Computed values

formula; symmetry; functional; result; observed
RaSnCl6; R-3m; r2SCAN+rVV10; "crystallographic density D_x 4.19 g cm⁻³; E_coh 3.51 eV per atom"; -
Tl3NpF8; I4/mmm; r2SCAN; "crystallographic density D_x 7.34 g cm⁻³; energy relative to the most stable decomposition products 41 meV/atom; E_coh 4.27 eV per atom"; -
YH2Cl; R-3m, rhombohedral; r2SCAN+D4; magnetization M 0.0 μB/atom; -
Cd2BeLi3P3; Cc, monoclinic; r2SCAN; "shear modulus μ 45 GPa; Young's modulus E 108 GPa"; -
potassium pentafluoroaluminate; P4/mmm, tetragonal; HSE06; computed direct band gap 8.82 eV; -
antimony(III) oxyfluoride; Pca2_1, orthorhombic; HSE06+D3; magnetization M 0.0 μB/atom; -
δ3-molybdenum mononitride; -; PBE; "shear modulus μ 210.5 GPa; Young's modulus E 522 GPa"; shear modulus 190 GPa (ultrasonic sound velocities)
ordered Mg0.75Zn0.25Se; Pm, monoclinic; HSEsol; ΔE_f -1.3 eV per atom; -
Ru2TiSi; Fm-3m; r2SCAN+rVV10; compression modulus 273 GPa; -
Mo3RbS3; P6_3/m, hexagonal; r2SCAN; "crystallographic density D_x 4.92 g cm⁻³; E_coh 4.74 eV per atom"; -
Fe2Mn3SiO8; Imm2, orthorhombic; r2SCAN+U; "max. atomic moment 4.14 μ_B; saturation magnetic polarisation J_s 0.38 T"; -
V2MnO4; I4_1/amd, tetragonal; r2SCAN+U+rVV10; ΔE_f -2.4 eV per atom; -